Formula, Symmetry, System, Theory, Result, experimental value
stibnite Sb2S3, Pnma, on the r2SCAN+rVV10 structure, DD-RSH-CAM with spin-orbit coupling, theoretical direct gap E_g^dir 1.83 eV, "smallest direct gap 1.72 eV (single crystal, optical absorption)"
La2ZrS5, Pnma, -, rev-vdW-DF2, average volume per atom 21.6 Å³ per atom, "volume 21.71 Å³/atom (100 K, diffraction)"
hcp Co, P63/mmc, -, BEEF-vdW, total magnetic moment per atom 1.66 μB per atom, saturation moment per atom 1.7 μB (bulk)
AlB2-type ScB2, P6/mmm, -, revPBE, stiffness matrix element C33 362 GPa; stiffness matrix element C44 176 GPa; stiffness matrix element C66 218 GPa, -
wurtzite cadmium(II) sulfide, P6_3mc, on the r2SCAN+rVV10 structure, B3LYP, theoretical band gap 2.47 eV, band gap 2.58 eV (at 1.3 K)
Ba2YGaTe5, Cmc2_1, -, HSE06, unit-cell edge length a 4.475 angstrom; lattice parameter b 20.453 angstrom; c-axis length 14.206 angstrom, "a = 4.441, b = 20.035, c = 14.053 Å (153 K, diffraction, on the paper's own axes)"
skutterudite CeRu4P12, -, -, BEEF-vdW, ΔH_f -0.65 eV per atom, -
rock-salt BaSe, Fm-3m, -, PBE0, TO phonon frequency at Γ 105 cm-1, zone-centre TO phonon 100 cm⁻¹
monoclinic CuF2, P21/c, -, SCAN, spin moment at the Cu site 0.77 Bohr magnetons, "ordered moment 0.75 μB (for Cu, at 1.9 K, by neutron diffraction, on a powder)"
HfAu2, I4/mmm, -, r²SCANh, unit-cell edge length a 3.544 angstrom; c-axis length 8.731 angstrom, "a = 3.527, c = 8.663 Å (MoSi2 type)"
Pb2VO2(SeO3)2Cl, P2_1, -, SCAN, theoretical direct gap E_g^dir 1.72 eV, -
inverse spinel CuFe2O4, Imma, -, PBE, ΔH_f -1.05 eV per atom, CuFe2O4 (phase not stated): formation enthalpy -231.35 kcal/mol (298 K)
double perovskite Ba2EuSbO6, -, -, PBE+D3, spin moment at the Eu site 5.92 Bohr magnetons, -
hexagonal Mn5Si3, P6_3/mcm, -, revPBE, unit-cell edge length a 6.947 angstrom; c-axis length 4.827 angstrom, "a = 6.898, c = 4.802 Å (hexagonal D8_8)"
C15 CaAl2, -, -, PBE, average volume per atom 21.4 Å³ per atom, volume 21.49 Å³/atom (diffraction)
α-yttrium, -, -, r2SCAN, c-axis length 5.885 angstrom, "a = 3.647, c = 5.731 Å (α)"